tetragonal ordered CdSe<sub>0.5</sub>Te<sub>0.5</sub> (I-42d); HSE; calculated smallest direct gap: 1.426 eV
orthorhombic MgSiN<sub>2</sub> (Pna2<sub>1</sub>), (001) plane strained biaxially by +1.6%; M06-SX; calculated smallest direct gap: 6.067 eV; vs expt.: MgSiN2 (Pna21): smallest direct gap = 6.35 eV (film, optical transmittance)
hexagonal Ca<sub>3</sub>SeC<sub>3</sub> (P-6m2), ε_[0001] = -1.5%, uniaxial; r²SCAN; calculated smallest direct gap: 2.260 eV
GaAlAs2 (Pmm2); HSE; calculated smallest direct gap: 2.015 eV
tetragonal MgB<sub>2</sub>GeN<sub>4</sub> (I-42m), under an applied pressure of 16 GPa; M06-2X; calculated smallest direct gap: 7.440 eV
rhombohedral CaAgSeCl (R-3m), (0001) plane strained biaxially by +3%; HSE06+D3; calculated smallest direct gap: 2.602 eV; energy relative to the unstrained cell: 9.214 meV/atom; mean in-plane stress, positive in tension: 1.816 GPa
trigonal ZnHfN<sub>2</sub> (zinc hafnium nitride) (P3m1), under an applied pressure of 15 GPa; GW (G₀W₀@r2SCAN); calculated smallest direct gap: 4.011 eV
tetragonal K<sub>2</sub>CdCl<sub>2</sub>Br<sub>2</sub> (I4/mmm); PBE0; calculated smallest direct gap: 4.954 eV; shear modulus (Hill average): 8.24 GPa; Young's modulus (Hill average): 21.67 GPa; elastic constant C11: 38.07 GPa; elastic constant C12: 9.13 GPa; elastic constant C13: 12.05 GPa
rhombohedral SrAlInSnO<sub>6</sub> (R3); DD-PBE0; calculated smallest direct gap: 4.662 eV
cubic Be<sub>4</sub>S<sub>3</sub>O (P-43m), at the lattice parameters of Be<sub>4</sub>Se<sub>3</sub>O; N12-SX; calculated smallest direct gap: 3.807 eV
rhombohedral Mg<sub>2</sub>Cd<sub>2</sub>ZnTe<sub>5</sub> (magnesium cadmium zinc telluride) (R3m); r2SCAN+D3(BJ)-ATM; calculated smallest direct gap: 1.604 eV
rhombohedral InGa<sub>5</sub>P<sub>6</sub> (indium gallium phosphide) (R3); HSE; calculated smallest direct gap: 2.086 eV
scheelite-type CaMoO4 (I41/a), +2% uniaxial strain along [001]; DD-r2SCANH; calculated smallest direct gap: 6.135 eV; vs expt.: unstrained CaMoO4 (I41/a): band gap = 3.87 eV (powder, optical band gap)
Zr3S2Se4 (R3); B1WC; calculated smallest direct gap: 1.981 eV
rhombohedral ZrS<sub>2</sub> (zirconium sulfide) (R-3m); r2SCAN+D3(BJ); calculated smallest direct gap: 1.880 eV
Zn4S2SeTe (I-4); HSE; calculated smallest direct gap: 2.557 eV